Simulation summary

Task: estimate the r²SCAN+rVV10 result for monoclinic ZrW$_2$O$_8$ in C2/m, No. 12.
Answer: volume 14.3 Å³/atom
Experimentally, ZrW2O8 (P213) has a volume of 17.44 Å³/atom (diffraction).

Task: estimate the r²SCAN+rVV10 result for wurtzite-stannite Cu2ZnGeS4 in Pmn21.
Answer: volume 18.3 Å³/atom